We ran DFT (PBE) on CaSO₄ [F-43m] and found that its volume per atom is 26 Å^3/atom. In experiments on CaSO4 (Cmcm), the volume is 12.71 Å³/atom (diffraction).

When the (0 1 0) facet of TiTa [Cmmm] (13.7 Å film) is calculated with EAM (force field), the E_surf is 1.7 J/m².

When BaZrO₂ [R3m] is calculated with DFT (PBE), the lattice parameter a is 3.738 Å, the unit-cell edge length c is 20.72 Å, the theoretical density is 5.178 g cm⁻³, the mean nearest-neighbour distance is 2.181 Å and the closest atom–atom distance is 1.979 Å.

We ran r²SCAN+rVV10 on the (1 1 0) facet of B2 MgSc (7.6 Å film) and found that its density of states N(E) averaged over approximately E_F ± 0.2 eV is 1.386 states/eV per atom.

We ran DFT (PBEsol) on Mo-site Bi (Bi_Mo) in KLaMoO₄ [P4/nmm] (1 in 4) and found that its lattice parameter a is 3.971 Å, its unit-cell edge length c is 13.73 Å, its average distance from the dopant site to its 6 nearest neighbors is 2.373 Å and its volume change per atom is 6.657 %.

When CdZn₂O₃ [Cmc2₁] is calculated with DFT (PBE), the theoretical density is 5.877 g cm⁻³, the mean nearest-neighbour distance is 2.030 Å, the lattice parameter a is 3.373 Å, the cell length b is 17.80 Å, the unit-cell edge length c is 5.483 Å and the Cd–neighbour distance averaged over the 4 closest atoms is 2.221 Å.

When the (0 0 1) facet of alpha-cristobalite-like CO₂ (7.0 Å film) is calculated with DFT (PBEsol), the E_surf is -0.4 J/m².

When TiPtSi₂ [Pmn2₁] is calculated with DFT (PBEsol), the density of states N(E) averaged over approximately E_F ± 0.2 eV is 0.430 states/eV per atom.